As measured, SrAlGeH (P3m1) has a highest zone-centre phonon of 1220 cm⁻¹ (powder, FT-IR absorption in a KBr pellet). Within SevenNet-0 (machine-learned potential), SrAlGeH in P3m1 (remark: without LO-TO splitting) is found to have a highest Γ-point phonon frequency of 1001 cm-1.